Within HSE06, Ni7Cu2 [C2/m] (remark: doubtful: the cell isn't fully relaxed) is found to have an atomic volume of 11.8 Å³/atom.

Within PET-OMat-S (machine-learned potential), TaCoNiTi [F-43m] is found to have an atomic volume of 13.9 Å³/atom.

Within PBEsol, B2AsN [R3m] is found to have an atomic volume of 9.6 Å³/atom.

Within PBEsol, Be2Zn3S4Te [R3m] is found to have an atomic volume of 18.8 Å³/atom.

Within PBEsol, ordered Hg0.5Cd0.5Se0.5Te0.5 [Pmn2_1] is found to have an atomic volume of 31.3 Å³/atom.

SrAu2In2 [P4/nmm] was studied in HSE06, where its atomic volume equals 25.3 Å³/atom. Experiment gives SrAu2In2 (Pnma) a volume of 24.10 Å³/atom (273 K, diffraction).

Within PBEsol, D022 TaPd3 [I4/mmm] is found to have an atomic volume of 14.9 Å³/atom. When it is measured, the volume is 15.01 Å³/atom (diffraction).

Within optB88-vdW, AgIn2AsSe2 [I-4m2] is found to have an atomic volume of 28.9 Å³/atom.

CoSn4 [P4/nbm] (+1% biaxial strain in the (001) plane) was studied in HISS (remark: doubtful: the cells may differ in a second way, such as a distortion that only some of them made, so their differences needn't come from the stated change), where its atomic volume equals 21.7 Å³/atom.

Within LDA, ordered FeRu2In0.5Ga0.5 [P4/mmm] is found to have an atomic volume of 13.3 Å³/atom.

Nb2Sn3SSe9 [P3m1] (+1.5% biaxial strain in the (0001) plane) was studied in r²SCAN+rVV10, where its atomic volume equals 24.8 Å³/atom.

Within MACE-MPA-0 (machine-learned potential), O'3-NaNiO2 [C2/m] (-0.75% biaxial strain in the (001) plane) is found to have an atomic volume of 10.2 Å³/atom. As measured, unstrained NaNiO2 (C2/m) has a volume of 9.98 Å³/atom (diffraction).